Calculated properties

Sr2SbBr (space group R-3m, No. 166) by r2SCAN+rVV10 => shear elastic modulus 15.9 GPa, elastic modulus 40 GPa
chalcopyrite AgGaS2 by r2SCAN+rVV10 => volume per atom 21.2 Å³/atom; vs expt.: volume 21.30 Å³/atom (diffraction)